1. KLi2PS4 (No. 121): r2SCAN+rVV10 net magnetic moment μ 0.00 μB/atom
2. AlBa2CdSi2 (No. 187): DFT (r2SCAN) formation energy per atom -0.42 eV per atom
3. chromium oxyhydroxide (CrO2H) (No. 205): r2SCAN+rVV10 calculated bandgap 1.98 eV [expt.: CrO2H (phase not stated): optical gap 3.0 eV (n-type inner layer of passive film on Cr, pH 8.5 buffer, photocurrent spectroscopy)]
4. Ag4GeS4 (No. 114): DFT (PBE) formation energy per atom -0.13 eV per atom [expt.: Ag4GeS4 (phase not stated): formation enthalpy -235 kJ/mol, or -0.271 eV/atom (298 K, EMF)]
5. AsCs2F6K (No. 225): hybrid DFT (HSE06) volume 20.2 A^3/atom
6. barium carbonate (BaCO3) (No. 225): hybrid DFT (HSE06) formation energy per atom -2.17 eV per atom [expt.: BaCO3 (witherite, Pnma): formation enthalpy -1219 kJ/mol (298 K)]
7. ClMoO4Tm (No. 12): hybrid DFT (HSE06) (remark: 4f levels left out) calculated bandgap 3.78 eV
8. O4TiV2 (No. 65): r2SCAN linear response spin-wave bandwidth (linear response) 154 meV, Weiss constant θ from linear-response J_ij -940 K, spin-wave velocity (linear response) 58.1 km s⁻¹, mean-field Néel temperature T_N from linear-response theory 699 K
9. Ba3Er2O6 (No. 63): hybrid DFT (HSE06) (remark: 4f levels left out) calculated bandgap 3.96 eV
10. Tl-1201 (Ba2CuO5Tl): DFT (r2SCAN) calculated bandgap 0.00 eV
11. gallium tantalate (GaTaO4) (No. 109): HSEsol calculated bandgap 4.02 eV [expt.: GaTaO4 (P2/c): band gap 4.61 eV (powder, diffuse reflectance)]
12. B3CLu (No. 65): DFT (r2SCAN) net magnetic moment μ 0.00 μB/atom